First-principles data

Calculations on Sn2GeSi (P-4m2) (+2.4% biaxial strain in the (001) plane) with DFT-LDA yield a total energy per atom referenced to zero strain of 9.666 meV per atom and an average in-plane stress (σxx + σyy)/2 (tensile > 0) of 2.280 GPa.
With DFT (PBEsol), we obtain for smithsonite (ZnCO3) (R-3c) an effective mass of electrons of 0.68 m0.
Measurements on unstrained Nb (Im-3m) find a plasma energy of 7.21 eV (from infrared Drude fit, optical), a plasma energy of 7.91 eV (from infrared Drude fit, optical) and a product of resistivity and mean free path of 3.7 10⁻¹⁶ Ω m² (the empirical constant of Goodman and Kuhn). With DFT (PBEsol), we obtain for Nb (Im-3m) ((001) plane strained biaxially by -1.5%) an electronic density of states near the Fermi level (within about 0.2 eV) of 1.468 states/eV per atom, an average electron speed at the Fermi level of 5.721 10⁵ m/s, a direction-averaged Drude plasma frequency of 9.498 eV, a ħω_p,ab of 9.580 eV, an intraband plasma frequency ωp (E ∥ c) of 9.331 eV and a product of resistivity and electron mean free path, averaged over directions of 3.789 10⁻¹⁶ Ω m².
In experiments on unstrained AlAs (F-43m), the bulk modulus is 74 GPa (X-ray diffraction in a diamond anvil cell). With DFT (PBEsol), we obtain for zinc-blende AlAs (F-43m) (-1.5% uniaxial strain along [110]) a bulk modulus B of 75 GPa.